Compound	Space group	Case	Theory	Remark	Result	experiment
orthorhombic Zr2Zn2Al	No. 43	-	r²SCAN	-	bulk elastic modulus 116 GPa	-
rhombohedral KInO2	No. 166	(10-14) surface	r²SCAN	-	surface energy 0.59 J m⁻²	-
B1 yttrium bismuthide	-	-	r2SCAN+rVV10	-	volume 31.2 A^3/atom	-
La2PdGa7	P4mm	-	r²SCAN	-	mass density 7.19 g/cm3; formation energy ΔEcp relative to the most competing phases -3 meV/atom; cohesive energy (E_coh) 3.89 eV per atom; density of states at the Fermi level 0.27 per eV per atom	-
tetragonal RbAg5Se3	No. 125	-	r²SCAN	-	volume 22.9 A^3/atom	volume 22.83 Å³/atom (diffraction)
delafossite CuGaO2	R-3m	-	r²SCAN	-	shear elastic modulus 66 GPa; E-modulus 177 GPa	-
zinc metagermanate ilmenite	-	(0001) surface	the study of adsorption in HSE06+D4 (starting from r2SCAN's structures)	-	ΔE_ads(OH) at the HSE06-D4 level 2.23 eV	-
monoclinic Zn2Te3O8	No. 15	(001) surface	the study of adsorption in HSE06 (starting from r2SCAN's structures)	-	ΔE_ads(OH) at the HSE06 level 2.18 eV	-
2H-tantalum ditelluride	-	(0001) surface	rev-vdW-DF2	-	E_vac − EF 5.16 eV	-
pyrochlore bismuth stannate	No. 227	-	G0W0 from r2SCAN (with r2SCAN's spin-orbit coupling added)	-	theoretical lowest direct G₀W₀ quasiparticle gap including SOC 3.92 eV; theoretical Eg,dir − Eg (G0W0+SOC) 0.31 eV	-
BiGe3Te6	P-1	(01-1) surface	r2SCAN+rVV10	-	E_vac − EF 5.19 eV	-
Sc2Ni4Ga3	Cmce	-	r²SCAN	-	mass density 6.95 g/cm3; formation energy ΔEcp relative to the most competing phases 40 meV/atom; cohesive energy (E_coh) 4.47 eV per atom; density of states at the Fermi level 0.54 per eV per atom	-
tetragonal Pt5PbSi	No. 123	-	GGA-PBEsol	-	heat of formation -0.38 eV per atom	-
Na15Ge4	I-43d	(110) surface	r²SCAN	on the first side of (110), N next to Na, H to Ge	dissociative chemisorption energy of NH3 with fragments on neighbouring sites at the r²SCAN level -0.66 eV	-
monoclinic RbCrV2O7	No. 13	-	HSE	-	theoretical band gap Eg 3.06 eV	-
Sr5Ge2Bi	I4/mcm	-	r2SCAN+rVV10	-	elongation of the crystal's equilibrium form 1; flatness of the minimum-surface-energy crystal shape 1.105; weighted surface energy γ̄ (Wulff shape) 0.73 J m⁻²; formation energy E_f of 5 nm NPs -0.655 eV per atom; Wulff shape sphericity Ψ 0.96	-
rhombohedral ZnIn2SnO6	No. 146	(0001) surface	r²SCAN	may be polar	surface energy 1.18 J m⁻²	-
pyrite-type zinc diselenide	-	-	r2SCANh	-	heat of formation -0.47 eV per atom	-
tetragonal Ag3SbTe4	No. 121	neutral tellurium-site vacancy (V_Te)	r2SCAN+rVV10	-	total magnetic moment difference (cell with one vacancy minus perfect cell) 0.00 μB	-
perovskite YRuO3	-	-	r2SCANh	-	maximum local magnetic moment 0.61 μB; spontaneous magnetization 0.00 T; lowest energy among non-FM spin configurations, referenced to FM -18 meV per magnetic atom	ordered moment 0.33 μB (for Ru, 1.7 K, neutron powder diffraction)
monoclinic Na2ZnPtO4	No. 13	-	HSE	-	magnetization M 0.00 Bohr magnetons per atom	-
orthorhombic MgGa2Al	No. 62	-	GGA-PBEsol	-	mass density 4.40 g/cm3; formation energy ΔEcp relative to the most competing phases 30 meV/atom; density of states at the Fermi level 0.35 per eV per atom	-
VO2(M1)	P21/c	-	r2SCAN+U	-	theoretical smallest valence-to-conduction band separation at the same k-point 0.72 eV	-
monoclinic LaMg6Ge2	No. 12	-	r²SCAN	-	volume 23.5 A^3/atom	-